Computed values

Formula; Symmetry; Case; Functional; Remark; Result; measured
CuTe2; Pa-3; neutral Cu-on-Te antisite, 24-atom cell; r²SCAN; -; density of states within about 0.4 eV of the Fermi level 0.526 states/eV per atom; -
Cs2NaScI6; Fm-3m; (110) surface, 8.4 Å film; PBEsol; -; electron affinity 3.35 eV; -
tetragonal silver indium telluride (AgInTe₂); I4̄2d; (110)-oriented surface, film thickness 4.5 Å; HSE06@PBE; -; ionization energy 5.93 eV; -
Ge3Si; P3m1; neutral Si-on-Ge antisite (next to 3 Ge and 1 Si), 36-atom cell, Ge-rich; PET-OMat-S (machine-learned potential); -; formation energy -0.08 eV; -
tantalum sulfide (TaS₂); -; point defect P_{S} in a sheet, site fraction 1/24; PBEsol; -; work function 6.06 eV; -
rhombohedral In₂O₃; -; -; LAK; doubtful: it includes the strain energy of another functional's geometry; formation energy -2.00 eV per atom; formation enthalpy -925.92 kJ/mol (α, 298 K)
tetragonal SnGeO₄; I4₁md; -; MACE-MPA-0+D3(BJ) (machine-learned potential); -; volume 11.0 Å³ per atom; -
(112̄0) rhombohedral intermetallic AgAl surface; R3̄m; film thickness 8.8 Å; optB88-vdW; -; density of states within about 0.2 eV of the Fermi level 0.389 states/eV per atom; -
α-SnSe; -; two-dimensional crystal, 1L nanosheet; rev-vdW-DF2; -; ionization energy 4.50 eV; SnSe (orthorhombic (GeS-type, Pnma)): ionisation energy 4.92 eV ((100) face, XPS secondary cut-off)
PdNiSi2; P21; (001) surface, 13.9 Å film; PBEsol; -; surface energy 0.84 J/m²; -
(101̄0) hcp Ni surface; P6₃/mmc; film thickness 6.4 Å; PBEsol; -; "mean distance to the nearest neighbour 2.387 Å; distance between the film's outermost nuclei 4.691 Å; shortest distance between two atoms 2.375 Å"; -
orthorhombic platinum nickel silicide (PtNiSi₂); Pmc2₁; (110)-oriented surface, film thickness 8.8 Å; LDA; -; "mean distance to the nearest neighbour 2.278 Å; distance between the film's outermost nuclei 7.606 Å; shortest distance between two atoms 2.206 Å"; -
orthorhombic tantalum vanadium phosphide (TaVP₂); Imm2; -; PBE; -; lowest optical phonon at the zone centre (negative if imaginary) 175.3 cm⁻¹; -
monoclinic indium gallium aluminum arsenide (InGaAl₄As₆); P2; point defect V_{As}× (next to 2 Al, 1 Ga and 1 In), pure-element reservoirs, 24-atom supercell; r²SCAN; doubtful; formation energy 3.62 eV; -
tetragonal intermetallic RuIn₃; P4₂/mnm; -; PET-OMAD-S (machine-learned potential); -; volume 22.0 Å³ per atom; -
rhombohedral Bi; R-3m; (11-20) surface, 4.6 Å film; PBEsol+D3(BJ); -; density of states within about 0.2 eV of the Fermi level 0.344 states/eV per atom; -